Simulation summary

compound; space group; experimental value; theory; result
EuF2; P-62m; EuF2 (Fm-3m): formation enthalpy = -1188 kJ/mol (298 K, Knudsen effusion with gas dissociation energy); r²SCAN; formation energy -4.08 eV/atom
ZrSeS; No. 156; -; r²SCAN+rVV10; "bulk modulus 36 GPa; shear modulus 24 GPa; Young's modulus 60 GPa"
BaCdO2; No. 166; -; r²SCANh; "computed least direct gap 3.62 eV; density 7.11 g/cm³; energy above competing phases 138 meV/atom"
CdPbPo2; P3m1; -; r²SCAN+rVV10; "shear modulus 10 GPa; Young's modulus 28 GPa"